Calculated properties

CaMoO₆Pb₂ (space group Fm-3m) was studied in revTPSS, where its V/N equals 14.3 Å³ per atom. Within DFT-PBE, AgCo₂Ta (space group Fm-3m) is found to have a V/N of 13.8 Å³ per atom. Within DFT-PBE, ordered Sc₀.₂₅In₀.₂₅Al₀.₅N (space group Pm) (ε_[010] = +3.6%, uniaxial) is found to have an a-axis lattice constant of 5.141 angstrom, a lattice parameter b of 3.433 angstrom, a c-axis length of 5.852 angstrom, a mass density of 4.336 g/cm3, a mean NN distance of 1.960 angstrom and a min. N–1NN distance of 1.890 angstrom. Within PBE+D3(BJ), ordered GaTe₀.₅Se₀.₅ (space group P6₃mc) (+3% (0001) biaxial strain) is found to have an ε_⊥ (normal to the (0001) plane) of -1.856 %. Within DFT-PBE, CNTaZr (space group P3m1) (-1.5% biaxial strain in (0001), no Poisson relaxation) is found to have a DOS within ~0.2 eV of E_F of 0.225 states/eV per atom, a mean magnitude of the group velocity on the Fermi surface of 5.436 10⁵ m/s, an E_strained − E_unstrained of 11.85 meV/atom and a mean in-plane stress σ_∥ (positive = tensile) of -10.85 GPa. Cd₃SSe₂ (space group R3) (+1% (0001) biaxial strain) was studied in DFT-PBEsol, where its calculated band gap equals 0.65 eV. Within CHGNet 0.3.0 (machine-learned potential), CaF2-type nickel disilicide is found to have a V/N of 13.1 Å³ per atom. When it is measured, the volume is 13.17 Å³/atom (diffraction). spinel manganese gallium oxide was studied in DFT-PBEsol (remark: without LO-TO splitting), where its highest optical phonon frequency at Γ equals 667 cm^-1.